Simulation summary

Crystal, Symmetry, System, experimental value, Theory, Remark, Result
monoclinic nitrogen dioxide, P21/m, -, -, DFT-HSE06, -, calculated VBM–CBM gap 3.01 eV
BiCrBPTe6, R3, -, -, r2SCAN+rVV10, -, atomic volume 29.1 Å^3/atom
Cs3NaFe12O20, Fm-3, -, -, r2SCAN+U, -, atomic volume 16.4 Å^3/atom
tetragonal Ba4Ti3TaO12, P4/mmm, (110) surface, -, DFT-r2SCAN, -, work function Φ 1.83 eV
tetragonal FePd2Cd, P4/mmm, -, -, DFT-r2SCAN, -, enthalpy of formation -0.18 eV per atom
monoclinic Sn2WO7, P21/c, -, -, r2SCAN+rVV10, -, atomic volume 11.8 Å^3/atom
triclinic ZrNbMoS5, P1, -, -, r2SCAN+rVV10, -, enthalpy of formation -1.36 eV per atom
rhombohedral InAl2TiO6, R-3, -, -, r2SCAN+U, -, calculated VBM–CBM gap 2.99 eV
trigonal Sr2AgHgSnBi, P3m1, (01-12) surface, -, r2SCAN+rVV10, perhaps lowered by a distortion, surface energy σ 0.73 J/m^2
zinc-blende SnC, F-43m, -, -, DFT-r2SCAN, -, crystal density 6.75 g/cm^3; E_coh per atom 4.68 eV per atom
trigonal Sc2Zr4O8Se2S, P-3m1, -, -, r2SCAN+rVV10, -, enthalpy of formation -3.24 eV per atom
tetragonal ScSb3S6, P4/mmm, -, -, r2SCAN+rVV10, -, crystal density 4.58 g/cm^3; formation energy ΔEcp relative to the most competing phases 290 meV atom⁻¹; E_coh per atom 3.61 eV per atom; density of states at the Fermi energy 0.20 per eV per atom
VPdCuP2, Pmn21, -, -, r2SCAN+rVV10, the magnetic order is undecided, magnetic moment per atom 0.00 μ_B/atom
tetragonal Sc4Mg3Ag3, P4/mmm, -, -, DFT-r2SCAN, -, atomic volume 21.0 Å^3/atom
cubic Sc3Ti12MnC16, Im-3m, -, -, DFT-r2SCAN, -, calculated VBM–CBM gap 0.00 eV
hexagonal WRu3, P-6m2, -, -, DFT-r2SCAN, -, atomic volume 14.1 Å^3/atom
PbMnZrO5, C2/m, -, -, r2SCAN+U+rVV10, -, crystal density 6.71 g/cm^3; formation energy ΔEcp relative to the most competing phases 115 meV atom⁻¹
Tl2Hg3Te4, P21, -, Tl2Hg3Te4 (C2/c): optical gap = 0.9 eV (at an unstated temperature), r2SCAN+rVV10, -, calculated VBM–CBM gap 0.68 eV
VZnC, P1, -, -, DFT-r2SCAN, -, atomic volume 11.9 Å^3/atom
rhombohedral thulium sesquisulfide, R-3c, -, -, DFT-r2SCAN, -, modulus of elasticity in shear 33 GPa; modulus of elasticity in tension 87 GPa
Ru2O3(SO3), P21, -, -, r2SCAN+rVV10, -, site magnetic moment (max.) 0.75 Bohr magnetons; magnetisation μ0M 0.00 T; absolute spin polarisation at the Fermi level 0.00 %
tetragonal Ni2Hf3Si2O4, I4/mmm, -, -, DFT-r2SCAN, -, modulus of elasticity in shear 79 GPa; modulus of elasticity in tension 210 GPa
monoclinic Fe3InO6, Pc, -, -, DFT-HSE06, -, site magnetic moment (max.) 3.96 Bohr magnetons; magnetisation μ0M 0.00 T; min(E_non-FM) − EFM -189 meV per magnetic atom
tetragonal V5MnNi2, P-4m2, "double counting: fixed, bands: pbesol, kelvin: 600", -, "PBEsol+DMFT at 600 K with a fixed double counting, paramagnetic", -, "DMFT gap in the paramagnetic phase 0.0 eV; m*/m_band (DMFT) 1.55; DMFT-calculated electronic heat capacity coefficient per f.u. 58.9 mJ/(mol K²); DMFT long-time local moment along one axis in the paramagnetic state, maximum over sites 1.03 Bohr magnetons; largest instantaneous local magnetic moment along one axis from DMFT 2.25 Bohr magnetons"